Computed values

Within BEEF-vdW, MgCuZn2 (space group I4/mmm, #139) is found to have an average volume per atom of 15.5 Å³/atom. AgSc2AsSe2 (space group I-4m2, #119) was studied in LDA, where its average volume per atom equals 26.0 Å³/atom. Measurements on BaSi2 (P-3m1) find a volume of 25.20 Å³/atom (diffraction). BaSi2 (space group P4332, #212) was studied in r²SCAN, where its average volume per atom equals 25.5 Å³/atom. FrRbAg2Se2 (space group C2/m, #12) was studied in PBEsol, where its average volume per atom equals 30.4 Å³/atom. Within PET-OMat-S+D3(BJ) (machine-learned potential), CrSiTe3 (space group R-3) (+2.4% uniaxial strain along [1-100]) is found to have an average volume per atom of 26.2 Å³/atom. SrH2Se2 (space group C2/m, #12) was studied in rVV10, where its average volume per atom equals 24.6 Å³/atom. MnFeInGa (space group Pmmm) was studied in PBEsol, where its average volume per atom equals 14.3 Å³/atom. Within PET-OMat-S (machine-learned potential), RhCu2 (space group C2/m, #12) is found to have an average volume per atom of 12.7 Å³/atom. AlBAs2 (space group P-4m2) (+1% biaxial strain in the (001) plane) was studied in AM05, where its average volume per atom equals 18.3 Å³/atom. MgTaN2 (space group R-3m, #166) was studied in SG4, where its average volume per atom equals 10.2 Å³/atom. AgCuCdSiTe4 (space group I-4, #82) (under biaxial strain of +2% in the (110) plane) was studied in LDA, where its average volume per atom equals 28.7 Å³/atom. HfPd (space group P4/nmm, #129) was studied in MACE-MPA-0 (machine-learned potential), where its average volume per atom equals 18.2 Å³/atom. When SrPt3Al2 (P6/mmm) is measured, the volume is 18.02 Å³/atom (293 K, diffraction). Within rMS-RPBEl, SrPt3Al2 (space group P6/mmm) is found to have an average volume per atom of 18.3 Å³/atom. Within PBEsol, Li2NaNbSe4 (space group I-42m, #121) is found to have an average volume per atom of 22.9 Å³/atom. Within PET-MAD-S 1.6 (machine-learned potential), ordered Mg0.75Cd0.25Te (space group P-43m, #215) (-1% uniaxial deformation along [111]) is found to have an average volume per atom of 33.9 Å³/atom. Ti2Au3 (space group P4/nmm) was studied in r²SCAN, where its average volume per atom equals 16.9 Å³/atom.